Calculations on BeBr2 in Ibam with PET-MAD (a learned potential that was trained on r2SCAN), at its own relaxed structure and not DFT's yield a formation enthalpy of -1.16 eV atom⁻¹. Experiment gives it a formation enthalpy of -88 kcal/mol, or -1.27 eV/atom.
Calculations on NaAsSe2 in Pbca with LAK yield a formation enthalpy of -0.64 eV atom⁻¹.
With rVV10, we obtain for B$_{12}$Ga$_{3}$IK$_{3}$S$_{12}$Sm in P6$_{3}$22, hexagonal a formation enthalpy of -0.82 eV atom⁻¹.
Calculations on gaspéite (nickelous carbonate) with r2SCAN yield a formation enthalpy of -1.41 eV atom⁻¹. In the lab, NiCO3 (R-3c) shows a formation enthalpy of -713.5 kJ/mol (powder, 298.15 K, thermodynamic analysis of solubility measurements).
With vdW-DF-cx, we obtain for CuAlTe2 in I-42d a formation enthalpy of -0.28 eV atom⁻¹.
Calculations on triclinic cupric tungstate with PBEsol yield a formation enthalpy of -1.63 eV atom⁻¹. As measured, it has a formation enthalpy of -1105 kJ/mol, or -1.9088 eV/atom (298 K).
Calculations on CrC6O6 in Pnma with BEEF-vdW, with its ensemble's spread yield a formation enthalpy of -0.81 eV atom⁻¹.
With rVV10, we obtain for Ba5Nb4O15 in P-3m1 a formation enthalpy of -3.17 eV atom⁻¹.
With HSEsol, we obtain for Cu3N in Pm-3m a formation enthalpy of 0.17 eV atom⁻¹. As measured, it has a formation enthalpy of 75 kJ/mol (298 K).
Calculations on brownmillerite-type dicalcium ferrite with B3LYP yield a formation enthalpy of -2.50 eV atom⁻¹. Experiment gives Ca2Fe2O5 (Pnma) a formation enthalpy of -2130.1 kJ/mol (298 K).
Calculations on CrNaO$_{6}$Si$_{2}$ pyroxene with optB86b-vdW yield a formation enthalpy of -2.60 eV atom⁻¹.
With LAK, we obtain for zero-dimensional perovskite Cs4PbBr6 in R-3c a formation enthalpy of -1.81 eV atom⁻¹.